Simulation summary

According to SevenNet-0 (machine-learned potential), ordered In$_{0.5}$Al$_{0.5}$N (P3m1) ((0001)-plane biaxial strain: +0.5%) has an E$_{strained}$ − E$_{unstrained}$ of 0.670 meV per atom and a half-trace of the in-plane stress tensor (compression negative) of 1.603 GPa.
At the PBE0@PBE level, ordered In$_{1.5}$Al$_{0.5}$O$_3$ (R3) ((10-10)-plane biaxial strain: -2.4%) shows a calculated E$_g$^dir of 4.002 eV.
At the PBE+D3 level, Li2Ag2SeTe (P4mm) (remark: without LO-TO splitting) shows a highest-frequency Γ mode without LO–TO splitting of 310 cm⁻¹.
At the r2SCAN meta-GGA level, In$_4$SiO$_8$ (C2/m) shows a length of lattice vector a of 13.23 Å, a lattice parameter b of 3.191 Å, a cell length c of 10.10 Å, a crystallographic density D$_x$ of 6.040 g/cc, a mean NN distance of 1.965 Å and a conventional unit cell angle β of 127.4 deg.
According to DFT (PBE), α-NaAlO2 (R-3m) (-1% uniaxial strain along [1-100]) has a static relative permittivity of 8.7.
According to MS2, Na$_2$ZnS$_2$ (P2$_1$/c) (remark: doubtful: it includes the strain energy of another functional's geometry) has a formation enthalpy of -1.06 eV per atom.
According to DFT (PBE), GaAl4P5 (R3m) (remark: doubtful: it includes the strain energy of another functional's geometry) has a formation enthalpy of -0.62 eV per atom.
At the RPBE level, LiAg$_7$ (Fm-3m) ([110] axis strained uniaxially by -0.8%) shows a N(E) within ~0.2 eV of E$_F$ of 0.272 states/eV per atom.
At the PBE+D3 level, LiH$_2$N (Pccn) (remark: doubtful: it includes the strain energy of another functional's geometry) shows a formation enthalpy of -0.62 eV per atom. In the lab, LiH2N (I-4) shows a formation enthalpy of -179 kJ/mol (at 298 K, from a table of selected values).
At the DFT (PBEsol) level, TiNiSi$_4$ (Amm2) (at 2.5 GPa) shows a mean atomic volume of 12.8 Å^3/atom.
At the DFT (PBE) level, TeSMo$_2$O$_{12}$ (I4mm) shows a mean atomic volume of 15.5 Å^3/atom.
At the SevenNet-0 (machine-learned potential) level, tetragonal HfO6RuSr2 (P4/mmm) shows a formation enthalpy of -2.57 eV per atom.
At the revPBE+D3(BJ) level, rhombohedral Al2GaInS6 (R3) shows a calculated electronic band gap of 1.37 eV.
At the RPBE level, GeSi$_5$C$_6$ (P3m1) shows a calculated electronic band gap of 1.77 eV.
At the EAM (force field) level, Ti$_2$Co$_3$Al$_3$ (P-4m2) ((001)-plane biaxial strain: -1.5%) shows an E$_{strained}$ − E$_{unstrained}$ of 2.558 meV per atom and a half-trace of the in-plane stress tensor (compression negative) of -1.902 GPa.
At the r2SCAN meta-GGA level, a two-dimensional (2D) nanosheet of TaSn$_3$Se$_8$ (in-plane strain: +2%, biaxial) (remark: doubtful) shows a N(E) within ~0.2 eV of E$_F$ of 0.247 states/eV per atom.